Calculated properties

triclinic AlSb2Te2Br4 (space group P-1) | r2SCAN+rVV10 | E_form -0.7 eV/atom
trigonal strontium bismuth selenide Sr2Bi2Se5 (space group P-3m1), interstitial selenium (Se_{i}) | the study of a defect (r2SCAN+rVV10, against HSE06's band edges) | mid-gap defect formation energy in the most favourable chemical-potential limit 1.49 eV | formation energy of the interstitial with the Fermi level at midgap, referenced to the pure element 1.37 eV
orthorhombic cobalt titanium oxide CoTi2O5 (space group Cmcm) | r2SCAN+rVV10 | atomic volume 11 Å³ per atom
trigonal BaMg2Bi2 intermetallic (space group P-3m1) | r2SCANh | atomic volume 34 Å³ per atom; vs expt.: volume = 33.63 Å³/atom (diffraction)
Zn2TiO4 (space group Pnma) | DFT-r2SCAN | atomic volume 14 Å³ per atom; vs expt.: Zn2TiO4 (P4322): volume = 10.81 Å³/atom (diffraction)
trigonal BaSb2O6 (space group P-31m), hydrogen interstitial (H_{i}) | derived from HSE06, and from the study of a defect (r2SCAN, against HSE06's band edges, with one trapped carrier's self-interaction removed), and from the study of a defect (r2SCAN, against HSE06's band edges) | ΔEf(H⁺) for EF at the donor level of hydrogen 1.49 eV
olivine MnPO4, (010) slab | r2SCAN+U | E_ads(H2O) on a metal or metalloid ion -1.05 eV | E_ads(CO) on a metal or metalloid ion -0.38 eV | adsorption energy difference (CO minus H2O) at a metal or metalloid cation site 0.67 eV
BaHg (space group Pm-3m), (110) surface | DFT-r2SCAN | surface energy per unit area 0.5 J/m²
HfTi2N3 (space group P-3m1) | DFT-r2SCAN | crystal density 8.53 g/cm3 | E_compound − E_competing phases 31 meV atom⁻¹ | DOS at EF 0.36 per eV per atom
orthorhombic barium calcium titanium oxide BaCaTi2O6 (space group Amm2) | DFT-r2SCAN | E_form -3.4 eV/atom
tetragonal V2Ru intermetallic (space group I4/mmm), (114) slab | DFT-r2SCAN | workfunction 4.0 eV
diamond-cubic Ge (space group Fd-3m), (110) surface | r2SCAN+rVV10 | surface energy per unit area 1.4 J/m²; vs expt.: Ge (Fd-3m): surface energy = 1.06 J/m² ({111} implied)